First-principles data

[v2-sregTM] Au3Ag7 in C2/m, no. 12 (remark: doubtful): density of states within about 0.2 eV of the Fermi level = 0.219 states/eV per atom
[PBEsol] Y3SnTe2 in C2/c, no. 15, selenium on the tellurium site (Se_Te) (site 2 of 2), site fraction 1/12: substitution energy = -0.71 eV
[BEEF-vdW] TiPtTe4 in P-3m1, As substituting for Te (next to 3 Ti), 1 in 16 (remark: doubtful): density of states within about 0.4 eV of the Fermi level = 0.420 states/eV per atom
[HSE06] orthorhombic-I zirconia (010) in Pbca, no. 61, 15.1 Å thick: calculated band gap = 5.10 eV [measured: bulk ZrO2 (P21/c): band gap 5.5 eV]